DFT results

When YRh in Cmcm is calculated with r²SCAN, the volume per atom is 21.1 Å3/atom. As measured, YRh (Pm-3m) has a volume of 19.77 Å³/atom (diffraction).
We ran r2SCAN+U on Zn₂Co₂FeO₅ in C2 and found that its volume per atom is 12.0 Å3/atom.
We ran r²SCAN on full-Heusler ScCo₂Sn and found that its volume per atom is 15.0 Å3/atom. As measured, it has a volume of 14.81 Å³/atom (diffraction).
We ran r2SCAN+rVV10 on SrScO₂ in P4/mmm and found that its volume per atom is 15.1 Å3/atom.
We ran r2SCAN+rVV10 on ScTi₃Sb₄ in P3̄m1 and found that its volume per atom is 22.7 Å3/atom.
When tellurium(VI) oxide in Cmcm is calculated with r2SCAN+rVV10, the volume per atom is 12.7 Å3/atom. Experimentally, TeO3 (R-3c) has a volume of 11.27 Å³/atom (diffraction).
When beryllium difluoride in P2₁/c is calculated with r2SCAN0, the volume per atom is 12.0 Å3/atom. As measured, BeF2 (P6222) has a volume of 12.43 Å³/atom (diffraction).
When Nb₆Mo₂CN in Fm3̄m is calculated with r²SCAN, the volume per atom is 15.6 Å3/atom.
We ran r²SCAN on V₃W₅Cu₂ in P3̄ and found that its volume per atom is 14.3 Å3/atom.
We ran r²SCAN on Ca3GeS2 in Cmcm and found that its volume per atom is 23.7 Å3/atom.
We ran r2SCAN+rVV10 on FeHfNS₂ in P3̄m1 and found that its volume per atom is 17.3 Å3/atom.
We ran r2SCAN+rVV10 on GaSb₃O₆ in P1̄ and found that its volume per atom is 16.0 Å3/atom.